First-principles data

1. magnesium heptaboride (MgB7) (#74), Mg-site Y (Y_Mg) (12-fold site), substitution level 1/4: r²SCAN theoretical largest energy gap near the Fermi level 0.751 eV, theoretical gap between the highest occupied and lowest unoccupied levels 0.000 eV [experiment: undoped MgB7 (Imma): band gap = 1.9 eV (single crystal, UV-vis spectroscopy)]
2. disodium hexatitanate (Na2Ti6O13) (#12), neutral Ti on the Na site (Ti_Na), periodic cell with 42 atoms: DD-PBE0 theoretical largest energy gap near the Fermi level 2.934 eV, theoretical gap between the highest occupied and lowest unoccupied levels 0.759 eV, total magnetization of the cell 3 μ_B, largest local spin magnetic moment μ_spin 1.341 μ_B [experiment: undoped Na2Ti6O13 (C2/m): band gap = 3.5 eV (powder)]
3. germanium disulphide (GeS2) (#137), Ge-site Au (Au_Ge), substitution level 1/8: HSE06+D3(BJ) theoretical largest energy gap near the Fermi level 0.637 eV, theoretical gap between the highest occupied and lowest unoccupied levels 0.000 eV, total magnetization of the cell 1.003 μ_B, largest local spin magnetic moment μ_spin 0.112 μ_B [experiment: undoped GeS2 (phase not stated): band gap = 3.4 eV]
4. YCd2BiO6 (R3), Ti substituting for Bi, 1 in 4: PBEsol theoretical largest energy gap near the Fermi level 1.064 eV, theoretical gap between the highest occupied and lowest unoccupied levels 0.000 eV
5. Cu2GeTe4Zn (#82): HSE06 (remark: doubtful) theoretical largest energy gap near the Fermi level 0.540 eV
6. Al3As5B2 (#8): LDA theoretical largest energy gap near the Fermi level 0.631 eV, theoretical gap between the highest occupied and lowest unoccupied levels 0.631 eV
7. Y2Sc3In3N8 (P-4m2), P substituting for N (next to 2 In, 2 Sc and 2 Y), 1 in 16: HSE06 theoretical largest energy gap near the Fermi level 0.708 eV, theoretical gap between the highest occupied and lowest unoccupied levels 0.708 eV
8. ilmenite-type zinc metasilicate, Zn-site Ta (Ta_Zn), substitution level 1/8: HISS theoretical largest energy gap near the Fermi level 4.640 eV, theoretical gap between the highest occupied and lowest unoccupied levels 1.757 eV, total magnetization of the cell 3 μ_B, largest local spin magnetic moment μ_spin 1.344 μ_B
9. two-layer pseudowollastonite (CaSiO3) (C2/c), V substituting for Si (site 1 of 2), 1 in 6: RS-DDH theoretical largest energy gap near the Fermi level 6.022 eV, theoretical gap between the highest occupied and lowest unoccupied levels 6.022 eV, total magnetization of the cell 1 μ_B, largest local spin magnetic moment μ_spin 0.780 μ_B
10. Ge10SiSn5 (#156): HSE06 theoretical largest energy gap near the Fermi level 0.378 eV, theoretical gap between the highest occupied and lowest unoccupied levels 0.378 eV
11. PRbZn (#194): PBEsol theoretical largest energy gap near the Fermi level 0.713 eV, theoretical gap between the highest occupied and lowest unoccupied levels 0.713 eV
12. SnSi4C5 (P3m1), Sb substituting for Si (site 1 of 4), 1 in 16: PBEsol+D3(BJ) theoretical largest energy gap near the Fermi level 0.638 eV, theoretical gap between the highest occupied and lowest unoccupied levels 0.000 eV
13. GaN4Sc2Y (#6): PBEsol theoretical largest energy gap near the Fermi level 1.661 eV, theoretical gap between the highest occupied and lowest unoccupied levels 1.661 eV
14. AuBrCa2O2 (#166): SCAN theoretical largest energy gap near the Fermi level 3.254 eV, theoretical gap between the highest occupied and lowest unoccupied levels 3.254 eV
15. tetragonal strontium titanium trioxide (#140), O-site S (S_O) (6-fold site), substitution level 1/24: r²SCAN theoretical largest energy gap near the Fermi level 1.957 eV, theoretical gap between the highest occupied and lowest unoccupied levels 1.957 eV [experiment: undoped SrTiO3 (perovskite, I4/mcm): band gap = 3.26 eV (single crystal, 3 K, optical absorption)]
16. BaPtS6 (#2): GW (G0W0 from PBE) theoretical largest energy gap near the Fermi level 2.437 eV, theoretical gap between the highest occupied and lowest unoccupied levels 2.437 eV